Calculated properties

Q: What does HSE03 give for BaMgTe2 (space group Cmcm)?
A: The calculated direct band gap is 2.260 eV.

Task: estimate the r2SCAN+rVV10 result for Ti2WNi (space group P4/mmm).
Answer: near-Fermi-level density of states (DOS, window half-width ≈ 0.2 eV) 0.848 states/eV per atom and avg. Fermi velocity vF 3.558 10⁵ m/s

Q: What does optB86b-vdW give for 4Hb-TaS2 (space group P6_3/mmc)?
A: The cell volume per atom is 19.0 Å³/atom.
In experiments on TaS2 (Fmm2), the volume is 35.06 Å³/atom (diffraction).

Q: What does HSE give for SnTeS4 (space group P2/m)?
A: The calculated band gap is 1.29 eV.